Calculated properties

[r²SCAN] Al2AsSb in R3m, -1% [11-20] uniaxial strain: atomic volume = 26 Å³ per atom
[PBE+U] InGdBa3S6 in R-3c: atomic volume = 27 Å³ per atom [measured: volume 26.42 Å³/atom (153 K, diffraction)]
[PET-OMAD-S (machine-learned potential)] hafnium titanate in C2/m: atomic volume = 13 Å³ per atom
[GGA-PBEsol] Sn3HfO8 in Cmmm: atomic volume = 12 Å³ per atom
[GGA-PBE] MgHg3Zn2S6 in P3m1: atomic volume = 24 Å³ per atom
[GGA-PBE] cubic zirconium nitride: atomic volume = 12 Å³ per atom [measured: volume 11.99 Å³/atom (diffraction)]
[PBE+D3(BJ)-ATM] alpha-cristobalite silica in P4_12_12, under 1.5 GPa pressure: atomic volume = 13 Å³ per atom [measured: SiO2 (P41212) at ambient pressure: volume 14.27 Å³/atom (296 K, diffraction)]
[rev-vdW-DF2] MoPtSe2Te2 in Pm: atomic volume = 24 Å³ per atom
[SevenNet-l3i5 (machine-learned potential)] silver niobate in R-3: atomic volume = 14 Å³ per atom [measured: AgNbO3 (Pbcm): volume 12.15 Å³/atom (292 K, diffraction)]
[PBE+U] Hf2ZrTiO8 in P-42m: atomic volume = 11 Å³ per atom
[bond-order (force field)] Cd3SeTe2 in I-4m2: atomic volume = 32 Å³ per atom
[MACE-MPA-0 (machine-learned potential)] Hg2BiCl in R3m: atomic volume = 37 Å³ per atom
[MACE-MPA-0 (machine-learned potential)] CuCo in P6_3/mmc, (0001)-plane biaxial strain: +1.5%: atomic volume = 12 Å³ per atom
[r²SCAN+rVV10] WZrO5 in C2, ordered Amm2 structure: atomic volume = 14 Å³ per atom
[GGA-PBEsol] Al2GaIn3P6 in P3m1: atomic volume = 23 Å³ per atom
[r²SCAN] Nb8Ni2SnSi in P422: atomic volume = 17 Å³ per atom